Simulation summary

optB88-vdW predicts that cubic F1 Ti1 in Fm-3m (at 10 GPa) has a calculated band gap of 0.00 eV.
HSE06@PBE gives Ruddlesden-Popper Sr2SnO4 in I4/mmm (+0.8% isotropic strain within the (110) plane) a calculated band gap of 4.38 eV. As measured, unstrained Sr2SnO4 (Cmce) has an optical gap of 4.6 eV (roughly, at an unstated temperature, by optical absorption).
DFT-PBE gives TaNbN2 in C2/m (at 1.5 GPa) a calculated band gap of 0.00 eV.
DFT-PBEsol gives monoclinic Ge3 Si5 in Cm (+0.75% [100] uniaxial strain) a mean electron effective mass of 0.26 m_e.
PET-OMat-S (machine-learned potential) gives cubic Ni4N a formation energy of 0.08 eV/atom.
PET-OMAD-S (machine-learned potential) gives monoclinic Cs1 Rb4 in C2/m a volume of 89.1 Å³/atom.
DFT-PBE predicts that monoclinic Ge1 Hf1 N4 Sn2 in Cm (applied [100]–[010] shear of +2.4%) has a calculated band gap of 1.33 eV.
hybrid DFT (HSE06) gives C40 MoSi2 a calculated smallest direct gap of 1.108 eV.